Calculated properties

Crystal & Space group & System & Method & Remark & Result & experimental value \\
\hline
CdZnSnO4 & Pmma, No. 51 & ε_[001] = -3%, uniaxial & MACE-MPA-0 (machine-learned potential) & - & volume per atom 13.3 Å³ per atom & - \\
Bi3Se4 & R-3m, No. 166 & pressure: 2 GPa & r2SCAN+D3(BJ) & - & a-axis length 4.298 angstrom; unit-cell parameter c 36.27 angstrom; mass per unit volume 8.093 g/cm^3; average nearest-neighbor distance 2.887 angstrom; shortest Se–neighbor distance in the first coordination shell 2.840 angstrom; first-shell Se bond distance (max.) 3.121 angstrom & Bi3Se4 (rhombohedral, related to tetradymite, R-3m) at ambient pressure: a = 4.23, c = 40.5 Å (hexagonal axes, electron diffraction) \\
Pb2Zn3S5 & R3m & - & PET-OMAD-S (machine-learned potential) & - & volume per atom 24.1 Å³ per atom & - \\
PbPtO3 & Cmcm & - & SCAN+rVV10 & - & volume per atom 12.9 Å³ per atom & - \\
C5H4N2O3Se2 & P-1 & at 6 GPa & HSE06+D3 & - & a-axis length 5.646 angstrom; lattice parameter b 7.137 angstrom; unit-cell parameter c 8.488 angstrom; mass per unit volume 3.181 g/cm^3; average nearest-neighbor distance 1.246 angstrom; shortest C–neighbor distance in the first coordination shell 1.217 angstrom & - \\
SnGe3STeSe2 & Amm2, No. 38 & - & mBEEF & doubtful: it includes the strain energy of another functional's geometry & ΔH_f -0.09 eV per atom & - \\
TaPtGe & Pnma, No. 62 & - & GGA-PBEsol & - & bulk modulus B 214 GPa & - \\
Fe3Ga & Immm, No. 71 & - & CHGNet 0.3.0 (machine-learned potential) & - & volume per atom 11.9 Å³ per atom & Fe3Ga (Pm-3m): volume 12.45 Å³/atom (diffraction) \\
Mg2Pt4B & Cmmm, No. 65 & - & MS-PBEl & doubtful: it includes the strain energy of another functional's geometry & ΔH_f -0.61 eV per atom & - \\
GeH3Cl & Cmc2_1, No. 36 & in the unit cell of SiH3Cl & DFT-LDA & doubtful & hole eff. mass (directional harmonic avg.) 1.522 m₀ & - \\
Ag2CdSnSe2Te2 & C2, No. 5 & - & HSE06 hybrid DFT & - & volume per atom 31.0 Å³ per atom & - \\
RbLiIrCl6 & P312 & on the lattice of CsLiIrCl6 & GGA-PBEsol & - & average nearest-neighbor distance 2.461 angstrom; average Rb-site bond length (6 nearest neighbors) 3.383 angstrom & - \\